DFT results

Compound, Method, c33 [GPa], c44 [GPa], c66 [GPa], experiment
zircon-type HoVO4, DFT (r2SCAN), 334, 50.7, 19.6, "C33 310.5 GPa, C44 48.5 GPa, C66 16.07 GPa"